First-principles data

Calculations on Y2O2S (P6_3/mmc) (temperature: 300) with r²SCAN yield a largest eigenvalue of κ_lat (r2SCAN, phonon BTE, T = 300 K) of 15.08 W/(m·K), an isotopically pure average lattice thermal conductivity at 300 K (r2SCAN, BTE) of 13.02 W/(m·K), a four-phonon scattering fraction for heat-carrying modes at 300 K from the Boltzmann transport equation with r2SCAN of 3 % and a κ-weighted median phonon MFP (r2SCAN, BTE, 300 K) of 35.3 nm. With r2SCAN+rVV10, we obtain for BaZnAsP (Imm2) a density of 5.41 g/cm³, an energy relative to the most stable decomposition products of 30 meV/atom and an E_coh of 3.51 eV/atom. With DD-r2SCANH with spin-orbit coupling, we obtain for Ca2TiGeO6 (P21/c) a theoretical band gap of 4.7 eV. With r²SCAN, we obtain for Zr3TiO8 (P1) a net magnetization of 0.0 μ_B/atom. With r²SCAN, we obtain for Y3ZnC (Cmcm) a spectral bandwidth of optical hyperbolicity of 0.00 eV, a C*ab of 8, a L* colour parameter of 71, an a* (+ red, − green) of 5, a b* (yellowness/blueness) of 7 and a plasma energy (minimum over polarisation directions) of 1.15 eV. With r2SCAN+rVV10, we obtain for TlNbOI4 (C2) a volume per atom of 32 A^3/atom. Calculations on ZrNCl (P4/nmm) with r²SCAN (remark: without LO-TO splitting) yield a top zone-centre optical mode of 716 1/cm. Measurements on ZrNCl (R-3m) find a highest zone-centre phonon of 605 cm⁻¹ (Raman scattering). Calculations on CrB-type ScGa with r²SCAN (remark: the magnetic order is undecided) yield a maximum atomic magnetic moment μ_max of 0.10 Bohr magnetons, a magnetic polarization J of 0.06 T, an unsigned degree of spin polarisation at EF of 24 % and an energy change from FM to the most stable non-FM ordering of 2 meV per magnetic atom. With r²SCAN, we obtain for HfTi2N3 (Immm) a net magnetization of 0.0 μ_B/atom. With r²SCAN, we obtain for LiPdTl2 (Fm-3m) a theoretical band gap of 0.0 eV. Calculations on WO (Pm-3m) with r²SCAN (remark: the magnetic order is undecided) yield a maximum atomic magnetic moment μ_max of 0.18 Bohr magnetons, a magnetic polarization J of 0.00 T, an unsigned degree of spin polarisation at EF of 0.0 % and an energy change from FM to the most stable non-FM ordering of 0.0 meV per magnetic atom. With r²SCAN, we obtain for BiCr3S6 (C2/m) a density of 4.44 g/cm³, an energy relative to the most stable decomposition products of 20 meV/atom and an E_coh of 3.92 eV/atom. With r2SCAN+rVV10, we obtain for Li4S (I41/amd) a density of 1.09 g/cm³, an E_coh of 2.71 eV/atom and a DOS(EF) of 0.15 per eV per atom. Calculations on Na3LuO2F2 (R-3m) (temperature: 300) with GGA-PBEsol yield a lattice thermal conductivity along the most conductive direction at 300 K from the Boltzmann transport equation with PBEsol of 8.76 W/(m·K), a PBEsol Boltzmann-transport lattice thermal conductivity κl along the lowest-κ direction at 300 K of 1.99 W/(m·K), a lattice thermal conductivity anisotropy κ_max/κ_min at 300 K (PBEsol, BTE) of 4.41, an orientation-averaged κph at 300 K with all elements monoisotopic, from PBEsol Boltzmann transport of 6.50 W/(m·K), a PBEsol-BTE average phonon linewidth normalized by frequency at 300 K of 3.0 % and a Λ50 (PBEsol phonon BTE, 300 K) of 12.4 nm. Calculations on Cs4SnSbF3 (P3m1) with rev-vdW-DF2 yield an E_f of -2.0 eV/atom. Calculations on NdAlO3 perovskite (R-3c) with r²SCAN yield a volume per atom of 11 A^3/atom. Measurements on it find a volume of 10.69 Å³/atom (diffraction).